How well do first-principles methods describe PbTa3S6 (P63/mcm)?

Band gap. Calculations give 0.00 eV with hybrid DFT (HSE06), 0.00 eV with DFT (r2SCAN), 0.00 eV with DFT (PBEsol), 0.00 eV with DFT (PBE), 0.00 eV with DFT-LDA and 0.00 eV with r2SCAN+rVV10. In the lab it is 0 eV (a metal, no gap).

Lattice constant c. Calculations give 14.67 Å with DFT-LDA and 14.95 Å with DFT (r2SCAN). In the lab it is 14.84 Å (single crystal, single-crystal XRD of).